Computed values

## Si4GeC3 (P-43m), neutral C vacancy, 32-atom cell, from the pure elements
DFT-PBE results
remark: doubtful: it includes the strain energy of another functional's geometry
formation energy: -0.99 eV

## zinc blende GaP(110), slab thickness = 7.8 Å
DFT-PBE results
E_vac − E_VBM: 5.37 eV
measured: ionisation energy 5.95 eV ((110) face)

## triclinic MoTa3Se8 (P1), neutral vacant Ta site (site 3 of 3), supercell size: 24 atoms
PBE+D3(BJ) results
mean radial displacement of the defect's first coordination shell (positive outward): 0.011 Å
largest atomic shift in the host crystal: 0.100 Å

## MgZn3O4 (Amm2)
DFT-PBE results
a: 3.295 Å
lattice parameter b: 7.928 Å
c-axis length: 7.903 Å